Calculated properties

Calculations on Cu2CdSnO4 (I4mm, no. 107) (pressure: 10 GPa) with optB88-vdW yield a DOS within ~0.2 eV of E_F of 0.381 states/eV per atom. Calculations on SrFCl (P63/mmc, no. 194) (lattice parameters set to SrFBr values) with SevenNet-l3i5 (machine-learned potential) (remark: without LO-TO splitting) yield a top zone-centre optical mode of 269 cm^-1. With DFT (PBE), we obtain for Pb2ZrTiO6 (PZT 50/50) (P4/mmm, no. 123) an E_f of -2.32 eV atom⁻¹. Calculations on AlGaSe3 (R32, no. 155) with DFT (PBE) yield an E_f of -0.59 eV atom⁻¹. With DFT (r2SCAN), we obtain for HfZrNb2N4 (Pmm2) (-2% biaxial strain in the (001) plane) a DOS within ~0.2 eV of E_F of 0.409 states/eV per atom, an energy difference ΔE with respect to the unstrained lattice of 18.76 meV per atom and a mean in-plane stress (negative in compression) of -13.59 GPa. With r2SCAN+D4, we obtain for HInO2 (Pmn21, no. 31) (under biaxial strain of -3.6% in the (001) plane) an average volume per atom of 9.5 Å³ per atom. In the lab, unstrained HInO2 (Pmn21) shows a volume of 9.80 Å³/atom (diffraction). With DFT (PBE), we obtain for PbAl2TiO6 (I-42m) (at 5 GPa) an a of 5.240 Å, a c-axis length of 7.379 Å, a volumetric mass density of 6.639 g/cm³, a mean nearest-neighbour (NN) spacing of 1.974 Å, a shortest O nearest-neighbour distance of 1.845 Å and a longest O bond length in the first coordination shell of 1.995 Å. Calculations on InNbS4 (R-3m) (at 5 GPa) with DFT (PBE) yield a calculated electronic band gap of 0.00 eV. With DFT (r2SCAN), we obtain for InAl2P2As (I-4m2, no. 119) an E_f of -0.58 eV atom⁻¹. With revPBE, we obtain for Zn2PI (P-6m2, no. 187) (pressure: 0.5 GPa) a minimum optical phonon frequency ω_min at the Γ point (imaginary modes negative) of 35.70 cm^-1. Calculations on Ag2CuSn (Pmm2, no. 25) (under biaxial strain of +1.6% in the (001) plane) with DFT (PBEsol) yield an a of 4.668 Å, a cell length b of 5.994 Å, a c-axis length of 4.868 Å, a volumetric mass density of 9.703 g/cm³, a mean nearest-neighbour (NN) spacing of 2.807 Å and a shortest Sn nearest-neighbour distance of 2.788 Å. Calculations on AlSnTe2 (P4/mmm, no. 123) with PET-OMat-S (machine-learned potential) yield a minimum optical phonon frequency ω_min at the Γ point (imaginary modes negative) of 41.80 cm^-1. With PET-OMAD-S (machine-learned potential), we obtain for cubic Ag2O (Pn-3m) a minimum optical phonon frequency ω_min at the Γ point (imaginary modes negative) of 26.05 cm^-1. Calculations on InGa2AlSb4 (Pmm2) (-1% uniaxial strain along [100]) with DFT (PBEsol) yield an energy difference ΔE with respect to the unstrained lattice of 0.687 meV per atom and a longitudinal stress in uniaxial tension (+) or compression (−) of -0.742 GPa. Calculations on an isolated sheet of CuAlAsI (+2.4% equibiaxial in-plane strain) with DFT (PBE) (remark: doubtful) yield a work function φ of 4.30 eV. With DFT (PBE), we obtain for Cu3Sb2 (Pn-3m, no. 224) an average volume per atom of 22.1 Å³ per atom. With DFT (PBEsol), we obtain for Pd3Au3Sn2 (P-6m2, no. 187) a volumetric mass density of 13.94 g/cm³, a mean nearest-neighbour (NN) spacing of 2.843 Å, an a of 5.868 Å, a c-axis length of 4.585 Å and an average of the 12 shortest interatomic distances from the Pd site of 2.889 Å. Calculations on Ge3C2 (Imm2) (at 4 GPa) with rev-vdW-DF2 yield an average volume per atom of 13.6 Å³ per atom. Calculations on CaPb3 (Pm-3m) with DFT (PBEsol) yield a K_0 of 44 GPa. With r2SCAN+D3(BJ), we obtain for In4Se3S (R3m) (at 2 GPa) a calculated minimum vertical band gap of 0.727 eV. With DFT (PBE), we obtain for WN (tungsten mononitride) (F-43m, no. 216) (pressure: 8 GPa) a DOS within ~0.2 eV of E_F of 0.898 states/eV per atom, a mean Fermi speed of 4.909 10⁵ m/s and a ΔH relative to the WC structure type of 405.1 meV per atom. Calculations on ZrWC (P3m1, no. 156) with DFT (r2SCAN) yield an average volume per atom of 14.4 Å³ per atom. With DFT (PBEsol), we obtain for Ac2ZnSn (Fm-3m, no. 225) a minimum optical phonon frequency ω_min at the Γ point (imaginary modes negative) of 84.62 cm^-1. Calculations on GeSi3O8 (Pmmm, no. 47) with PBE+D3(BJ) yield a calculated minimum vertical band gap of 3.958 eV.